Within r2SCAN+U, MnTeO3 (space group Pnma) is found to have a ΔEf of -1.55 eV per atom.
allabogdanite (diiron phosphide) was studied in DFT-r2SCAN, where its bulk modulus K equals 212 GPa. As measured, Fe2P (P-62m) has a bulk modulus of 165 GPa (powder).